HSE06 hybrid DFT predicts that monoclinic MoB₂O₆ in C2 has a calculated energy band gap of 5.5 eV.
anisotropic Eliashberg theory in r2SCAN predicts that hexagonal Ru₇Mo in P6̄m2 has an anisotropic Eliashberg Tc (r2SCAN) of 2.7 K.
r2SCAN+rVV10 gives monoclinic ZrHfSe₂S₂ in P2/m a volume per atom of 24 Å3/atom.
r2SCAN meta-GGA gives rhombohedral Mn₄ZrHf in R3m a calculated energy band gap of 0.0 eV.
r2SCAN+rVV10 predicts that ZnSnWSe5 in P1 has a ρ of 6.57 g/cc, a decomposition energy (negative if stable) of 44 meV per atom, a cohesive energy of 3.94 eV per atom and a total DOS at the Fermi energy of 0.15 per eV per atom.
r2SCAN+rVV10 gives trigonal P₂S₅ in P31m a formation energy from the elements of -0.1 eV per atom. In experiments on P4S10 (P-1), the formation enthalpy is -308.9 kJ/mol (298 K).
r2SCAN+rVV10 gives trigonal MoAu₂Pd₂Te₅ in P312 a formation energy from the elements of -0.1 eV per atom.
r2SCAN meta-GGA predicts that monoclinic BaCs₃I₅ in Cm has a volume per atom of 53 Å3/atom.
PBEsol+DMFT at 600 K predicts that monoclinic Nb₃TiYCa₃O₁₂ in Pc (double counting: following, bands: pbesol, kelvin: 600) has a spectral weight on magnetic ions normalised to the total at the poorer edge of the DMFT energy gap, assigned 0 if there is no gap or a broad band sets it of 0.00 %.
r2SCAN meta-GGA gives tetragonal GaFeB in I4₁/amd a site magnetic moment (max.) of 1.46 μB, a magnetization of 0.00 T, an absolute spin polarisation at the Fermi level of 0.00 % and an E(lowest non-FM order) − E(FM) of -24 meV per magnetic atom.
r2SCAN meta-GGA gives tetragonal Mn₂LuGe₂ in I4/mmm a formation energy from the elements of -0.5 eV per atom.
r2SCAN+rVV10 predicts that rhombohedral Sc₂Ni₂Te₅ in R3̄m has a site magnetic moment (max.) of 0.20 μB, a magnetization of 0.01 T and an absolute spin polarisation at the Fermi level of 4 %.
r2SCAN+rVV10 gives orthorhombic BiNi₂Fe in Pmna a ρ of 9.14 g/cc, a decomposition energy (negative if stable) of 35 meV per atom, a cohesive energy of 4.38 eV per atom and a total DOS at the Fermi energy of 0.43 per eV per atom.
r2SCAN+rVV10 gives chalcopyrite BeCN₂ a volume per atom of 6 Å3/atom.
r2SCAN meta-GGA predicts that TiTaMn6 in Pmm2 has a ρ of 7.70 g/cc, a cohesive energy of 4.01 eV per atom and a total DOS at the Fermi energy of 0.397 per eV per atom.
r2SCAN meta-GGA gives hexagonal InWBa₃P₄ in P6₃22 a volume per atom of 29 Å3/atom.
AFQMC on cohesion (with the RPA's size correction) predicts that cubic Cs₄SiTe₄ in P4̄3m has an AFQMC atomization energy per atom of 2.88 eV per atom and a correlation share of E_coh of 41 %.
r2SCAN+rVV10 predicts that monoclinic PtSmGeBr₇ in P2₁/m has a volume per atom of 31 Å3/atom.
r2SCAN+rVV10 gives monoclinic BiIrCo₂ in C2/m a formation energy from the elements of 0.1 eV per atom.
r2SCAN meta-GGA predicts that rhombohedral CdHg₂O₂ in R3̄m has a ρ of 9.64 g/cc, a decomposition energy (negative if stable) of 39 meV per atom and a cohesive energy of 2.18 eV per atom.
r2SCAN meta-GGA gives Sc4TiN4 in I4/m a formation energy from the elements of -1.9 eV per atom.
r2SCAN+U gives orthorhombic Fe₁₁O₁₆ in Cmc2₁ a net magnetic moment μ of 0.5 μ_B/atom.
r2SCAN meta-GGA gives monoclinic Ti₂Ba₂Te₅ in P2₁/m a ρ of 5.33 g/cc, a decomposition energy (negative if stable) of 113 meV per atom and a cohesive energy of 4.06 eV per atom.
r2SCAN+U gives the (0001) face of rhombohedral RuFeMn₂O₆ in R3̄ an E_vac − E_VBM of 4.5 eV.
HSE06 hybrid DFT gives rhombohedral TaNa₇O₆ in R3 a calculated Eg (direct) of 4.44 eV and a calculated band gap including spin-orbit coupling of 4.36 eV.
r2SCAN meta-GGA gives orthorhombic Ti₃O₅ in Cmcm a volume per atom of 12 Å3/atom. Experiment gives it a volume of 10.77 Å³/atom (diffraction).
r2SCAN meta-GGA predicts that the (131) face of orthorhombic NiPrGe₃ in Cmmm (no spin) has a surface energy of 1.1 J m-2.
r2SCAN meta-GGA gives trigonal Al₅N₄ in P3m1 a formation energy from the elements of -1.4 eV per atom.
r2SCAN+rVV10 predicts that orthorhombic CoC₄ in Fmmm (remark: the magnetic order is undecided) has a net magnetic moment μ of 0.1 μ_B/atom.
r2SCAN meta-GGA gives CuGa3O6 in P21/m a volume per atom of 10 Å3/atom.
HSE06 hybrid DFT predicts that cubic Re₂Nb₂Ba₃O₁₂ in Pn3̄m (remark: the magnetic order is undecided) has a net magnetic moment μ of 0.0 μ_B/atom.
r2SCAN meta-GGA predicts that the (101̄) face of monoclinic Na₂Se₂O₇ in C2/c has an E_vac − E_VBM of 7.7 eV.